DFT results

Calculations on In3SeS2 (#8) with DFT-HSE06 yield a calculated band gap E_g of 1.50 eV.
Calculations on BaSrPt2C6 (#183) with DFT-r2SCAN yield a magnetic moment of 0.00 μB/atom.
Calculations on Ca3Ru(CN)4 (#1) with r2SCAN+rVV10 yield an enthalpy of formation of -0.56 eV per atom.
With DFT-r2SCAN, we obtain for SrAl2H2 (#164) a magnetic moment of 0.00 μB/atom.
With phonons alone in PBEsol, at 300 K, we obtain for AgAl4 (P-3m1) an electron mean free path at 300 K of 13.7 nm.
With DFT-r2SCAN, we obtain for ZrGa3 (Pm-3m) a ρ of 7.29 g/cc, an E_hull (compound itself excluded from the hull) of 40 meV atom⁻¹, a cohesive energy (E_coh) of 4.03 eV per atom and a N(E_F) of 0.36 per eV per atom.
Calculations on BaY2Se4 (#62) with r2SCAN+rVV10 yield a magnetic moment of 0.00 μB/atom.
Experimentally, BaH2 (Pnma) has a volume of 18.54 Å³/atom (diffraction). With r2SCAN+rVV10, we obtain for BaH2 (#129) a cell volume per atom of 18.4 A^3/atom.
With DFT-HSE06, we obtain for BaSb2Se4 (#14) a calculated band gap E_g of 1.64 eV.
Calculations on Li3SbS4 (#31) with DD-r2SCANH with spin-orbit coupling yield a calculated band gap E_g of 4.21 eV.
With DFT-r2SCAN, we obtain for CaSn2F6 (#58) an enthalpy of formation of -2.97 eV per atom.
With r2SCAN, of the electrons alone, at long wavelengths, we obtain for LiNbMoO6 (R3) a RI of 2.285 and a birefringence of 0.122.
Calculations on BaZnSiO4 (#82) with DFT-r2SCAN yield a magnetic moment of 0.00 μB/atom.
Calculations on Tl2MgCl2 (P-3m1) with r2SCAN+rVV10 yield a plasma frequency anisotropy (ω_p,max − ω_p,min) of 5.95 eV.
Calculations on BiBr (#12) with r2SCAN+rVV10 yield a magnetic moment of 0.00 μB/atom.
With DFT-r2SCAN, we obtain for NaAlSiS4 (#82) a magnetic moment of 0.00 μB/atom.